[DFT (r2SCAN)] rhombohedral Mn3SnN in R-3m, rhombohedral, 16 GPa: density of states N(E) averaged over approximately EF ± 0.4 eV = 0.408 states/eV per atom, maximum site-projected spin moment = 2.756 μB [experimental value: Mn3SnN (Pm-3m) at ambient pressure: ordered moment 2.5 μB (powder, for Mn, 250 K, neutron diffraction)]
[DFT (r2SCAN)] hexagonal Ta3AlC2 in P6_3/mmc, hexagonal, +2% axial strain in the [0001] direction: density of states N(E) averaged over approximately EF ± 0.4 eV = 0.164 states/eV per atom, energy difference ΔE with respect to the unstrained lattice = 5.251 meV atom⁻¹, uniaxial stress (tension positive) = 6.559 GPa
[rev-vdW-DF2] monoclinic Pt7PdGeSi7 in Pm, monoclinic, -0.75% axial strain in the [001] direction: density of states N(E) averaged over approximately EF ± 0.4 eV = 0.270 states/eV per atom
[PW91] NbTi3O8 in Pmm2, -1.2% biaxial strain in the (010) plane (remark: doubtful): density of states N(E) averaged over approximately EF ± 0.4 eV = 0.323 states/eV per atom
[DFT (PBEsol)] monoclinic NbWSi4 in P2_1/m, monoclinic, +2.4% biaxial strain in (001), no Poisson relaxation: density of states N(E) averaged over approximately EF ± 0.4 eV = 0.272 states/eV per atom, energy difference ΔE with respect to the unstrained lattice = 25.41 meV atom⁻¹, average in-plane stress (tensile positive) = 11.70 GPa
[r²SCAN+D3(BJ)] orthorhombic LaTe2 (lanthanum ditelluride) in Pmmn, orthorhombic: density of states N(E) averaged over approximately EF ± 0.4 eV = 0.164 states/eV per atom, energy relative to the P4/nmm phase = -0.26 meV atom⁻¹
[DFT (PBE)] Ir4Pd4GeSi7 in Pm, +3% shear strain between [010] and [001]: density of states N(E) averaged over approximately EF ± 0.4 eV = 0.260 states/eV per atom, energy difference ΔE with respect to the unstrained lattice = 3.328 meV atom⁻¹, tangential stress = 2.363 GPa
[SCAN] hexagonal RbAg4In6 in P-6m2, hexagonal: density of states N(E) averaged over approximately EF ± 0.4 eV = 0.301 states/eV per atom